Simulation summary

Sn2Cs2Se5 (I-42m) | r²SCAN+rVV10 | mass per unit volume: 4.25 g/cm^3 | energy relative to competing phases: 59 meV atom⁻¹ | E_coh: 3.28 eV per atom
Al2Sc5Si (Cmcm) | DFT (PBE) | total magnetic moment per atom: 0.00 μB per atom
BiAg2O3 (Pnn2) | DFT (r2SCAN) | calculated band gap Eg: 0.97 eV; vs experimental value: optical gap 1.25 eV (roughly, at an unstated temperature, by spectroscopic ellipsometry, on a polycrystal)
TiEuO3 (Imma) | DFT (r2SCAN) | modulus of elasticity in shear: 84 GPa | Young's modulus: 221 GPa; vs experimental value: TiEuO3 (Pm-3m): Young's modulus 280 GPa (from the resonant ultrasound elastic moduli of Li et al.)
Mg3PoSe2 (Cc) | hybrid DFT (HSE06) | calculated band gap Eg: 2.35 eV
AuAgMn (Pnma), transition: Curie | PBE linear response | linear-response Curie–Weiss temperature ΘCW: 669 K
GaOs2W6Ta (R3m) | DFT (r2SCAN) | formation energy from the elements: -0.11 eV per atom
Co2OsPd2 (P4/mmm) | DFT (r2SCAN) | V/N: 13.2 Å³ per atom
rhombohedral YOF (R-3m) | DFT (r2SCAN) | K0: 146 GPa | modulus of elasticity in shear: 70 GPa | Young's modulus: 180 GPa
α-PdBi2 (C2/m) | DFT (PBE) | V/N: 26.2 Å³ per atom; vs experimental value: volume 24.95 Å³/atom (diffraction)
MnZn2As2 (Pmm2) | r²SCAN+rVV10 | formation energy from the elements: -0.25 eV per atom
Lu3GdS6 (P2_1/m) | r²SCAN+rVV10 | total magnetic moment per atom: 0.70 μB per atom
Bi2OsSb2Br2 (I4/m) | DFT (PBE) | mass per unit volume: 6.80 g/cm^3 | energy relative to competing phases: 66 meV atom⁻¹ | E_coh: 3.32 eV per atom
PF3NH3 (Cm) | r²SCAN+D4 | mass per unit volume: 1.70 g/cm^3 | energy relative to competing phases: 148 meV atom⁻¹
PdZnCs2Cl6 (Fm-3m) | DFT (r2SCAN) | V/N: 25.7 Å³ per atom
HfRbO2F (Pmma) | r²SCAN+rVV10 | V/N: 14.6 Å³ per atom
Mn2Ba2RaO8 (R-3m) | DFT (PBEsol) | total magnetic moment per atom: 0.00 μB per atom
ZnCuO2 (P4_2/mmc) | DFT (r2SCAN) | calculated smallest direct band-gap energy Eg,dir: 1.22 eV
V2CuAgSe4 (I-4) | r²SCAN+rVV10 | total magnetic moment per atom: 0.50 μB per atom
TlNaTe2 (I4/mcm) | HSEsol | V/N: 30.6 Å³ per atom
Co2ScYGe4 (Pmma) | DFT (r2SCAN) | total magnetic moment per atom: 0.00 μB per atom
TaTlSe3 (C222_1) | r²SCAN+rVV10 | formation energy from the elements: -0.72 eV per atom
S2O2Cl5 (R3) | r²SCAN+D4 | V/N: 24.4 Å³ per atom
beta-CsCrI3 (Pbcn) | DFT (PBE) | formation energy from the elements: -0.82 eV per atom